Relaxed structures from a DFT study of interstitial Co in Te (P3121)

They can include metastable forms and reference structures, such as a clean host or a free molecule. Learned potentials proposed many of the starting structures, and made any amorphous part.

A periodic cell (CoTe54, charge -1), relaxed in DD-RSH-CAM:
55
Lattice="-13.4167 0 0 -6.7084 -11.6192 0 -6.7084 3.8731 11.8911" pbc="T T T"
Te -18.519 -8.89 0.039
Te -7.29 -4.863 0.015
Te -14.124 -9.091 0.13
Te -9.569 -1.229 0.131
Te -16.209 -5.057 0.213
Te -12.332 -7.717 1.908
Te -3.287 0.065 1.943
Te -16.732 -7.888 2.036
Te -7.801 -7.662 1.97
Te -14.421 -3.787 2.041
Te -5.457 -3.791 2.001
Te -12.272 0.02 1.984
Te -7.777 -0.041 2.025
Te -9.877 -3.775 2.129
Te -18.468 -6.693 3.934
Te -14.031 -6.641 3.886
Te -9.543 -6.565 3.89
Te -7.201 -2.731 3.92
Te -9.589 1.024 3.927
Te -13.995 1.093 3.94
Te -5.025 1.106 3.876
Te -11.732 -2.782 3.962
Te -16.191 -2.733 3.961
Te -9.554 -8.754 5.921
Te -14.007 -8.694 5.885
Te -20.707 -4.958 5.902
Te -9.621 -1.155 5.913
Te -5.066 -1.085 5.876
Te -18.478 -8.761 5.95
Te -16.233 -4.852 5.971
Te -11.853 -4.932 5.955
Te -14.015 -1.026 5.968
Te -7.764 0.152 7.671
Te -18.908 -3.841 7.816
Te -21.238 -7.696 7.909
Te -12.215 -7.656 7.904
Te -16.702 -7.575 7.881
Te -10.021 -3.895 7.915
Te -16.703 0.013 7.883
Te -12.232 0.045 7.947
Te -14.425 -3.791 7.955
Te -20.874 -3.214 9.721
Te -9.399 1.145 9.74
Te -22.98 -6.798 9.914
Te -18.454 -6.655 9.86
Te -13.96 -6.651 9.858
Te -11.702 -2.862 9.925
Te -16.247 -2.759 9.865
Te -18.415 1.022 9.867
Te -13.979 1.071 9.891
Co -20.789 -0.594 10.4
Te -16.259 -4.86 11.87
Te -18.574 -1.234 11.857
Te -7.326 2.814 11.882
Te -11.761 2.858 11.878

A periodic cell (CoTe54, charge +3), relaxed in DD-RSH-CAM:
55
Lattice="-13.4167 0 0 -6.7084 -11.6192 0 -6.7084 3.8731 11.8911" pbc="T T T"
Te -18.475 -8.771 0.023
Te -9.569 -8.786 0.029
Te -7.3 -4.962 0.008
Te -11.801 -4.897 0.017
Te -5.104 -1.058 0.009
Te -0.64 -1.077 0.008
Co -16.012 -9.891 0.539
Te -16.755 -7.654 2.029
Te -12.163 -7.66 2.047
Te -7.81 -7.743 2.024
Te -14.476 -3.868 1.995
Te -5.521 -3.899 1.985
Te -10.045 -3.849 1.98
Te -12.305 -0.034 2.011
Te -7.799 0.001 2.033
Te -3.35 -0.003 1.983
Te -18.526 -6.7 4.049
Te -13.98 -6.681 3.959
Te -9.525 -6.705 3.978
Te -7.24 -2.879 3.959
Te -16.221 -2.848 3.961
Te -11.764 -2.824 3.973
Te -14.016 1.014 3.969
Te -9.535 1.01 4.019
Te -5.041 1.067 3.985
Te -22.959 -8.817 5.946
Te -14.035 -8.806 5.944
Te -18.538 -8.843 5.969
Te -20.701 -4.934 5.963
Te -16.26 -4.933 5.972
Te -11.825 -4.949 5.955
Te -14.046 -1.092 5.958
Te -9.57 -1.08 5.961
Te -5.094 -1.046 5.956
Te -21.101 -7.796 7.889
Te -16.743 -7.782 7.909
Te -12.274 -7.753 7.927
Te -14.486 -3.879 7.946
Te -10.053 -3.893 7.915
Te -18.898 -3.827 7.911
Te -16.745 0.014 7.928
Te -12.253 -0.028 7.928
Te -7.769 0.016 7.923
Te -22.946 -6.793 9.782
Te -20.65 -2.69 9.815
Te -18.431 -6.717 9.895
Te -13.99 -6.721 9.902
Te -16.228 -2.835 9.901
Te -11.732 -2.803 9.893
Te -13.963 0.995 9.906
Te -9.512 1.041 9.898
Te -18.465 1.069 9.918
Te -20.484 -4.763 11.804
Te -9.541 -1.042 11.885
Te -16.343 2.824 11.886

A periodic cell (CoTe54, charge +3, net moment 2 μB), relaxed in DD-RSH-CAM:
55
Lattice="-13.4167 0 0 -6.7084 -11.6192 0 -6.7084 3.8731 11.8911" pbc="T T T"
Te -9.574 -8.79 0.027
Te -5.114 -8.705 0.033
Te -7.296 -4.965 0.015
Te -11.782 -4.891 0.022
Te -5.086 -1.066 0.011
Te -0.639 -1.061 0.007
Co -16.037 -9.867 0.543
Te -7.832 -7.743 2.022
Te -5.516 -3.903 1.995
Te -14.474 -3.842 1.989
Te -10.035 -3.848 1.995
Te -12.307 -0.015 2.014
Te -7.776 -0.036 2.038
Te -3.329 0.006 1.985
Te -16.78 -7.556 2.079
Te -12.157 -7.629 2.075
Te -14.014 -6.668 3.953
Te -9.565 -6.72 3.977
Te -7.25 -2.918 3.963
Te -16.229 -2.84 3.959
Te -11.764 -2.834 3.975
Te -14.02 1.014 3.97
Te -9.544 0.962 4.016
Te -5.054 1.052 3.966
Te -18.581 -6.676 4.083
Te -14.05 -8.805 5.928
Te -22.942 -8.832 5.958
Te -18.528 -8.849 5.978
Te -20.68 -4.966 5.972
Te -11.82 -4.95 5.962
Te -16.259 -4.924 5.978
Te -14.047 -1.095 5.961
Te -9.572 -1.112 5.971
Te -18.495 -1.05 5.953
Te -21.074 -7.803 7.884
Te -16.709 -7.781 7.919
Te -12.3 -7.761 7.909
Te -14.491 -3.868 7.945
Te -10.036 -3.908 7.923
Te -18.895 -3.816 7.918
Te -16.732 0.016 7.928
Te -12.244 -0.046 7.937
Te -7.765 0.007 7.924
Te -22.965 -6.832 9.742
Te -20.658 -2.66 9.795
Te -18.426 -6.747 9.871
Te -13.996 -6.71 9.898
Te -16.239 -2.835 9.903
Te -11.732 -2.778 9.858
Te -13.961 0.98 9.901
Te -18.468 1.061 9.91
Te -9.512 1.065 9.892
Te -20.407 -4.742 11.785
Te -9.524 -1.005 11.875
Te -16.331 2.728 11.863

A periodic cell (CoTe54, net moment 3 μB), relaxed in DD-RSH-CAM:
55
Lattice="-13.4167 0 0 -6.7084 -11.6192 0 -6.7084 3.8731 11.8911" pbc="T T T"
Te -16.29 -5.13 0.018
Te -7.365 -4.979 0.001
Te -13.929 -1.024 0.029
Te -18.447 -8.915 0.053
Te -12.148 -7.682 1.947
Te -14.506 -3.92 1.909
Te -5.5 -3.728 1.862
Te -7.642 0.114 1.929
Te -3.251 0.091 1.924
Te -7.697 -7.724 1.974
Te -16.727 -7.639 1.966
Te -9.966 -3.851 1.965
Te -12.244 -0.045 2.037
Te -18.523 -6.502 3.797
Te -16.28 -2.84 3.815
Te -7.199 -2.74 3.815
Te -13.916 -6.662 3.897
Te -9.446 -6.691 3.911
Te -11.717 -2.876 3.934
Te -9.394 1.146 3.86
Te -4.987 1.126 3.868
Te -14.01 0.895 4.007
Te -16.56 -5.203 5.751
Te -14.39 -1.504 5.837
Te -18.753 -9.094 5.921
Te -22.909 -8.773 5.932
Te -13.888 -8.733 5.92
Te -11.714 -4.958 5.942
Te -7.246 -4.872 5.867
Te -5.04 -1.019 5.877
Te -9.357 -0.943 5.925
Co -10.617 0.968 7.49
Te -16.875 -7.698 7.734
Te -14.665 -4.079 7.821
Te -21.128 -7.734 7.912
Te -12.164 -7.68 7.929
Te -18.898 -3.863 7.862
Te -9.957 -3.868 7.918
Te -16.724 0 7.894
Te -7.49 0.036 7.91
Te -12.709 -0.594 8.065
Te -18.478 -6.697 9.825
Te -16.207 -2.912 9.842
Te -20.607 -2.838 9.841
Te -22.863 -6.647 9.86
Te -13.93 -6.646 9.855
Te -11.772 -2.985 9.912
Te -14.091 0.984 9.932
Te -9.309 0.97 9.886
Te -18.416 1.06 9.869
Te -16.235 -4.98 11.888
Te -20.645 -4.93 11.871
Te -18.441 -1.085 11.889
Te -11.753 2.794 11.852
Te -16.132 2.869 11.86

A periodic cell (Te54), relaxed in HSE06:
54
Lattice="-13.4167 0 0 -6.7084 -11.6192 0 -6.7084 3.8731 11.8911" pbc="T T T"
Te -18.491 -8.798 0.025
Te -14.001 -8.77 0.013
Te -9.523 -8.737 0.021
Te -16.238 -4.899 0.019
Te -11.758 -4.896 0.013
Te -7.271 -4.886 0.028
Te -9.539 -1.049 0.011
Te -5.037 -1.017 0.011
Te -0.598 -1.02 0.005
Te -16.751 -7.757 2.001
Te -12.285 -7.729 1.993
Te -7.796 -7.716 2.005
Te -14.499 -3.853 1.991
Te -10.02 -3.856 2.003
Te -5.535 -3.851 2.004
Te -12.279 0.006 1.989
Te -7.802 -0.008 1.989
Te -3.31 0.033 1.986
Te -13.997 -6.724 3.943
Te -11.749 -2.855 3.948
Te -5.025 1.029 3.948
Te -18.451 -6.742 3.958
Te -9.517 -6.71 3.956
Te -7.24 -2.853 3.966
Te -16.207 -2.83 3.953
Te -13.972 1.024 3.95
Te -9.518 0.99 3.951
Te -14.018 -8.759 5.949
Te -22.951 -8.757 5.965
Te -18.474 -8.776 5.971
Te -20.687 -4.888 5.968
Te -16.226 -4.873 5.962
Te -11.779 -4.901 5.96
Te -9.533 -1.052 5.96
Te -18.455 -1.005 5.962
Te -13.982 -1.014 5.963
Te -21.218 -7.737 7.947
Te -16.73 -7.727 7.936
Te -12.293 -7.727 7.93
Te -18.961 -3.852 7.945
Te -10.037 -3.885 7.949
Te -14.492 -3.84 7.944
Te -16.715 0.023 7.935
Te -12.246 0.011 7.941
Te -7.794 0.001 7.929
Te -22.936 -6.74 9.898
Te -18.438 -6.729 9.898
Te -13.992 -6.724 9.896
Te -20.684 -2.861 9.901
Te -11.752 -2.871 9.91
Te -16.209 -2.829 9.897
Te -18.447 1.023 9.884
Te -13.954 1.011 9.899
Te -9.504 1.006 9.893

A periodic cell (Te54), relaxed in DD-RSH-CAM:
54
Lattice="-13.4167 0 0 -6.7084 -11.6192 0 -6.7084 3.8731 11.8911" pbc="T T T"
Te -14.017 -8.78 0.005
Te -9.567 -8.811 0.002
Te -5.092 -8.8 0.002
Te -11.783 -4.916 0.004
Te -7.324 -4.925 0
Te -2.859 -4.939 -0.001
Te -14.03 -1.06 0.005
Te -5.09 -1.053 0.006
Te -9.539 -1.03 0.006
Te -16.743 -7.743 1.981
Te -12.245 -7.727 1.984
Te -7.799 -7.744 1.974
Te -14.512 -3.884 1.98
Te -10.021 -3.857 1.981
Te -5.557 -3.867 1.976
Te -12.269 0 1.981
Te -7.772 0.025 1.982
Te -3.32 0.005 1.986
Te -18.486 -6.724 3.935
Te -13.995 -6.716 3.942
Te -9.529 -6.715 3.938
Te -16.251 -2.869 3.937
Te -11.766 -2.843 3.938
Te -7.294 -2.833 3.934
Te -14.013 1.016 3.937
Te -9.519 1.038 3.942
Te -5.053 1.038 3.944
Te -18.515 -8.805 5.944
Te -16.286 -4.954 5.949
Te -11.784 -4.921 5.944
Te -7.318 -4.911 5.947
Te -14.042 -1.067 5.944
Te -9.543 -1.041 5.948
Te -14.011 -8.79 5.955
Te -9.553 -8.783 5.955
Te -18.494 -1.043 5.953
Te -16.747 -7.75 7.929
Te -21.196 -7.729 7.929
Te -12.247 -7.736 7.934
Te -18.963 -3.859 7.929
Te -14.518 -3.893 7.922
Te -10.023 -3.863 7.922
Te -16.724 0.006 7.93
Te -12.273 -0.015 7.917
Te -7.784 0.008 7.929
Te -22.939 -6.703 9.883
Te -18.483 -6.722 9.885
Te -14 -6.729 9.887
Te -16.245 -2.858 9.882
Te -20.706 -2.833 9.883
Te -11.773 -2.849 9.877
Te -18.464 1.035 9.884
Te -14.006 1.022 9.877
Te -9.538 1.019 9.882

A periodic cell (CoTe54, charge +1, net moment 2 μB), relaxed in HSE06 with forces of up to 0.15 eV/Å left:
55
Lattice="-13.4167 0 0 -6.7084 -11.6192 0 -6.7084 3.8731 11.8911" pbc="T T T"
Te -13.967 -8.76 0.018
Te -9.538 -8.789 0.015
Te -16.251 -4.909 0.004
Te -11.721 -4.911 0.011
Te -7.296 -4.908 0.036
Te -5.07 -1.036 0.02
Te -12.241 0.064 1.839
Te -16.733 -7.733 1.979
Te -12.232 -7.731 1.997
Te -7.794 -7.742 1.983
Te -14.53 -3.876 1.974
Te -9.941 -3.888 1.952
Te -5.536 -3.892 2.007
Te -7.749 -0.029 1.962
Te -3.342 -0.009 1.989
Te -13.953 -6.715 3.946
Te -11.771 -3.027 3.876
Te -9.474 0.994 3.932
Te -13.914 1.053 3.894
Te -18.445 -6.758 3.95
Te -9.49 -6.744 3.954
Te -16.202 -2.868 3.963
Te -7.253 -2.897 3.956
Te -5.037 1.001 3.954
Co -11.757 -0.433 4.518
Te -22.93 -8.782 5.95
Te -18.448 -8.786 5.981
Te -13.969 -8.727 5.971
Te -20.7 -4.927 5.977
Te -16.242 -4.921 5.961
Te -11.727 -4.936 6.009
Te -18.479 -1.035 5.97
Te -13.919 -0.984 6.005
Te -9.502 -1.048 5.976
Te -21.198 -7.744 7.935
Te -12.238 -7.712 7.939
Te -18.96 -3.876 7.944
Te -14.516 -3.889 7.944
Te -16.756 0.012 7.946
Te -16.728 -7.73 7.952
Te -10.007 -3.837 7.957
Te -12.236 0.062 8.031
Te -7.788 0.055 7.98
Te -22.897 -6.717 9.891
Te -18.455 -6.732 9.899
Te -13.992 -6.729 9.887
Te -20.661 -2.857 9.905
Te -16.22 -2.881 9.898
Te -11.754 -2.809 9.876
Te -18.443 1.01 9.906
Te -13.993 1.032 9.945
Te -9.518 1.038 9.914
Te -7.343 2.809 11.849
Te -11.762 -4.841 11.875
Te -16.201 2.845 11.883

A periodic cell (CoTe54, net moment 3 μB), relaxed in HSE06:
55
Lattice="-13.4167 0 0 -6.7084 -11.6192 0 -6.7084 3.8731 11.8911" pbc="T T T"
Te -18.453 -8.853 0.006
Te -9.5 -8.824 0
Te -7.34 -4.951 0.01
Te -16.709 -7.7 1.925
Te -12.18 -7.7 1.946
Te -14.544 -3.896 1.918
Te -5.53 -3.832 1.895
Te -3.288 0.01 1.939
Te -7.706 0.075 1.921
Te -7.733 -7.761 1.967
Te -9.992 -3.846 1.971
Te -12.276 -0.018 1.995
Te -18.43 -6.679 3.817
Te -13.917 -6.7 3.895
Te -9.455 -6.745 3.91
Te -16.267 -2.91 3.854
Te -11.722 -2.868 3.927
Te -7.212 -2.864 3.871
Te -14.017 0.926 3.944
Te -4.992 1.032 3.889
Te -9.41 1.107 3.856
Te -22.924 -8.778 5.929
Te -13.907 -8.731 5.901
Te -16.381 -5.11 5.874
Te -20.672 -4.905 5.898
Te -11.715 -4.92 5.916
Te -14.254 -1.294 5.882
Te -5.048 -1.022 5.91
Te -9.393 -0.903 5.914
Te -18.631 -8.973 6
Co -10.465 0.995 7.375
Te -16.835 -7.785 7.841
Te -14.623 -4.01 7.846
Te -21.187 -7.757 7.917
Te -12.208 -7.705 7.906
Te -18.928 -3.879 7.875
Te -10.012 -3.863 7.901
Te -16.736 -0.012 7.9
Te -7.586 0.073 7.916
Te -12.587 -0.381 7.992
Te -13.96 -6.713 9.838
Te -20.621 -2.849 9.839
Te -22.906 -6.693 9.86
Te -18.474 -6.747 9.867
Te -11.788 -2.96 9.87
Te -16.22 -2.931 9.853
Te -18.422 1.035 9.863
Te -14.107 0.963 9.906
Te -9.4 0.985 9.863
Te -20.629 -4.876 11.849
Te -22.967 -1.139 11.859
Te -18.421 -1.027 11.878
Te -11.753 2.81 11.855
Te -20.663 2.852 11.886
Te -16.173 2.886 11.861

A periodic cell (CoTe54, charge +1, net moment 2 μB), relaxed in DD-RSH-CAM with forces of up to 0.15 eV/Å left:
55
Lattice="-13.4167 0 0 -6.7084 -11.6192 0 -6.7084 3.8731 11.8911" pbc="T T T"
Te -13.977 -8.789 0.015
Te -9.538 -8.797 0.016
Te -11.742 -4.97 0.017
Te -2.875 -4.925 0.011
Te -5.078 -1.058 0.018
Te -7.316 -4.906 0.059
Te -12.236 0.093 1.745
Te -7.746 -7.655 1.947
Te -9.924 -3.893 1.943
Te -7.682 -0.038 1.948
Te -16.715 -7.709 1.964
Te -12.207 -7.726 1.999
Te -14.54 -3.871 1.98
Te -5.498 -3.868 2.02
Te -3.286 -0.017 1.983
Te -13.927 1.085 3.794
Te -18.459 -6.721 3.928
Te -9.48 -6.714 3.934
Te -11.797 -3.062 3.881
Te -9.392 1.03 3.925
Te -5.025 1.018 3.939
Te -13.965 -6.706 3.953
Te -16.215 -2.85 3.984
Te -7.255 -2.867 3.96
Co -11.808 -0.352 4.605
Te -22.953 -8.803 5.951
Te -18.532 -8.832 5.957
Te -13.965 -8.761 5.974
Te -16.293 -5 5.984
Te -11.749 -5.016 6.018
Te -20.713 -4.948 5.975
Te -9.424 -1.071 6.016
Te -18.473 -1.048 5.974
Te -13.955 -1.119 6.16
Te -16.744 -7.755 7.928
Te -21.187 -7.746 7.925
Te -12.211 -7.696 7.941
Te -9.983 -3.837 7.942
Te -16.715 0.033 7.943
Te -14.518 -3.992 7.976
Te -18.94 -3.874 7.95
Te -7.697 0.087 8.028
Te -12.238 0.079 8.056
Te -14.048 -6.678 9.843
Te -22.906 -6.691 9.881
Te -18.462 -6.707 9.891
Te -16.231 -2.864 9.904
Te -20.673 -2.833 9.914
Te -11.75 -2.776 9.86
Te -18.477 1.013 9.901
Te -9.513 1.097 9.92
Te -14.032 1.099 9.962
Te -11.77 -4.854 11.843
Te -7.364 2.766 11.823
Te -16.203 2.821 11.879

A periodic cell (CoTe54, net moment 1 μB), relaxed in DD-RSH-CAM:
55
Lattice="-13.4167 0 0 -6.7084 -11.6192 0 -6.7084 3.8731 11.8911" pbc="T T T"
Te -16.269 -5.034 0.044
Te -5.086 -1.052 0.004
Te -13.931 -1.029 0.029
Te -12.204 -7.754 1.934
Te -16.703 -7.689 1.928
Te -5.525 -3.791 1.895
Te -7.668 0.022 1.884
Te -7.697 -7.738 1.952
Te -14.453 -3.907 1.985
Te -9.999 -3.895 1.95
Te -12.195 -0.013 2.012
Te -3.258 0.022 1.957
Te -18.458 -6.559 3.776
Te -7.245 -2.764 3.847
Te -9.447 1.036 3.814
Te -13.97 -6.778 3.896
Te -9.468 -6.738 3.894
Te -11.85 -2.967 3.856
Te -16.242 -2.838 3.889
Te -5.006 1.026 3.91
Te -13.96 0.962 3.962
Te -9.576 -1.089 5.704
Te -13.988 -8.852 5.927
Te -22.922 -8.824 5.908
Te -16.351 -5.019 5.866
Te -11.806 -5.024 5.896
Te -7.28 -4.888 5.872
Te -14.188 -1.274 5.861
Te -5.067 -1.056 5.911
Te -18.555 -8.918 5.981
Co -10.22 1.014 7.373
Te -21.143 -7.764 7.883
Te -16.774 -7.661 7.877
Te -12.205 -7.739 7.904
Te -14.547 -3.965 7.863
Te -18.957 -3.861 7.877
Te -10.024 -3.896 7.854
Te -16.703 -0.001 7.908
Te -12.504 -0.364 8.025
Te -7.732 0.119 8.059
Te -22.908 -6.7 9.818
Te -20.694 -2.842 9.833
Te -18.505 -6.672 9.867
Te -13.946 -6.705 9.853
Te -11.776 -2.959 9.857
Te -16.216 -2.878 9.855
Te -14.069 1.032 9.908
Te -18.359 1.078 9.895
Te -9.422 1.08 10.102
Te -20.695 -4.948 11.849
Te -16.187 2.806 11.804
Te -25.168 -5.007 11.879
Te -16.215 -4.955 11.876
Te -18.455 -1.072 11.859
Te -14.061 -1.077 11.876
